formula, symmetry, theory, remark, calculated VBM–CBM gap [eV], experiment
NdZnAsO, P4/nmm, HSE06, 4f levels left out, 1.61, band gap = 1.9 eV (optical)